Volume: calculated and measured

NaC6H3O4N2·2H2O (P-1)
- calculated, r2SCAN meta-GGA: 10.09 Å³/atom
- calculated, r2SCAN+rVV10: 9.68 Å³/atom
- expt.: 10.24 Å³/atom (295 K, diffraction)

Cs2LiVS4 (Fddd)
- calculated, r2SCAN+rVV10: 29.99 Å³/atom
- calculated, GGA-PBE: 31.93 Å³/atom
- calculated, DFT-LDA: 27.6 Å³/atom
- calculated, GGA-PBEsol: 29.72 Å³/atom
- calculated, r2SCAN meta-GGA: 31.25 Å³/atom
- expt.: 29.98 Å³/atom (diffraction)

cubic Laves phase ThIr2
- calculated, DFT-LDA: 18.27 Å³/atom
- calculated, AM05: 18.32 Å³/atom
- calculated, r2SCAN meta-GGA: 18.84 Å³/atom
- calculated, GGA-PBEsol: 18.41 Å³/atom
- calculated, GGA-PBE: 19.09 Å³/atom
- expt.: 18.60 Å³/atom (diffraction)
- expt.: 18.73 Å³/atom (diffraction)

Rb3Cu8S6 (C2/m)
- calculated, GGA-PBE: 19.83 Å³/atom
- calculated, r2SCAN meta-GGA: 19.2 Å³/atom
- expt.: 19.62 Å³/atom (diffraction)

δ-WN
- calculated, mBEEF: 10 Å³/atom
- calculated, GGA-PBE: 10.35 Å³/atom
- calculated, DFT-LDA: 9.888 Å³/atom
- calculated, r2SCAN meta-GGA: 10.18 Å³/atom
- calculated, HSE06 hybrid DFT: 10.03 Å³/atom
- expt.: 10.23 Å³/atom (diffraction)

C2H2BrN3Zn (P21/c)
- calculated, r2SCAN+rVV10: 14.64 Å³/atom
- expt.: 15.06 Å³/atom (90 K, diffraction)

Y5Sn3 (P63/mcm)
- calculated, PBE0: 28.42 Å³/atom
- calculated, MS2: 29.45 Å³/atom
- calculated, GGA-PBEsol: 27.46 Å³/atom
- calculated, DFT-LDA: 26.75 Å³/atom
- calculated, r2SCAN meta-GGA: 28.64 Å³/atom
- expt.: 28.03 Å³/atom (diffraction)

TlAgSe (Pnma)
- calculated, DFT-LDA: 22.82 Å³/atom
- calculated, HSE06 hybrid DFT: 25.08 Å³/atom
- calculated, GGA-PBE: 25.39 Å³/atom
- calculated, HSEsol: 23.7 Å³/atom
- calculated, r2SCAN meta-GGA: 24.77 Å³/atom
- expt.: 25.11 Å³/atom (diffraction)